B1WC gives the Hf(Mg) defect in post-perovskite magnesium metagermanate (Cmcm) (substituted fraction x = 1/6) a computed widest gap near the Fermi level of 2.856 eV and a computed gap between filled and empty levels of 2.856 eV. In the lab, undoped MgGeO3 (Pbca) shows an optical gap of 5.68 eV (polycrystal, 295 K, diffuse reflectance).

DFT-PBEsol predicts that the monoclinic In₆P₂As₃Sb (110) surface (P2/m) (3.4 Å thin film) has an ionization potential of 4.6 eV.

rMS-RPBEl predicts that the cubic PdPtZrMg (110) surface (F4̄3m) (9.2 Å thin film) has a computed band gap of 0.0 eV.

DFT-PBEsol gives the tetragonal Zn₃Cu₂Ta (110) surface (P4/mmm) (8.0 Å thin film) a density of states within about 0.2 eV of the Fermi level of 0.491 states/eV per atom.

DFT-PBEsol predicts that tetragonal Ga₂Se₃ (gallium(III) selenide) (I4₁md) has a volume of 28 Å³/atom. Experiment gives Ga2Se3 (Cc) a volume of 24.56 Å³/atom (diffraction).

hybrid DFT (HSE06) predicts that tetragonal MnK₂I₂Cl₄ (I4/mmm) has a magnetic moment of 0.3 μB/atom.

rSCAN gives Pb substituting for Nb in C15 NbCo2 (Fd-3m) (1 in 8) (remark: doubtful: it includes the strain energy of another functional's geometry) a substitution energy of 1.4 eV.

SCAN0 predicts that the P(S) defect (4-fold site) in monoclinic Bi₂MnMgS₄Br₂ (C2/m) (substituted fraction x = 1/12) (remark: not the ground state) has a computed gap between filled and empty levels of 1.470 eV, a net spin moment of the cell of 14 μB and a largest spin moment on one atom of 4.551 μB.

DFT (r2SCAN) gives the Pd(Ir) defect (site 2 of 2) in hexagonal Ir₆CrV (P6̄m2) (substituted fraction x = 1/18) a substitution energy of 0.8 eV.

optPBE-vdW predicts that Mo9NiSi6 (C2) has a density of states within about 0.4 eV of the Fermi level of 0.628 states/eV per atom.

MACE-MPA-0 (machine-learned potential) predicts that the Be(In) defect (11-fold site) in trigonal In₃Pt₂ (P3̄m1) (substituted fraction x = 1/18) has a substitution energy of 0.8 eV.

DFT (r2SCAN) predicts that the Zn(In) defect in tetragonal AlGa₂InSb₄ (P4̄m2) (substituted fraction x = 1/4) has a lattice constant a of 4.380 Å, a lattice constant c of 12.52 Å, a mean distance from the doped site to its 4 nearest neighbours of 2.632 Å and a change in volume per atom of -1.626 %.

DFT-PBEsol predicts that the cubic PtSbSe (001) surface (P2₁3) (6.3 Å thin film) has a density of states within about 0.2 eV of the Fermi level of 0.720 states/eV per atom.

r²SCAN+SOC gives the (100) surface of BaMgAgGe2 (I-4m2) (9.0 Å film) a density of states within about 0.2 eV of the Fermi level of 0.406 states/eV per atom.

rVV10 gives P substituting for Te (site 2 of 3) in Hf2STe3 (Pm) (1 in 12) a density of states within about 0.4 eV of the Fermi level of 0.237 states/eV per atom.

DFT (r2SCAN) predicts that the cubic HgPd (001) surface (P2₁3) (13.0 Å thin film) has a surface energy of 0.7 J/m2.